Calculated properties

Compound & Space group & System & experimental value & Theory & Result \\
\hline
AlRhF6 & R-3 & +3% uniaxial strain along [1-100], other dimensions held & - & B3PW91 & theoretical E$_{gap}$ 4.41 eV \\
ordered W$_{1.5}$Mo$_{1.5}$Al & R32 & - & - & PBEsol & bulk resistivity at room temperature 24.3 μΩ-cm \\
HgTe & F-43m & at 4 GPa & HgTe (F-43m) at ambient pressure: volume = 33.85 Å³/atom (diffraction) & PBEsol & volume 32.0 Å³/atom \\
ordered Ti$_{0.25}$Zr$_{0.75}$S$_{0.25}$Se$_{1.75}$ & P3m1 & +1% isotropic strain within the (0001) plane & - & r2SCAN+D3(BJ) & theoretical smallest direct gap 0.393 eV \\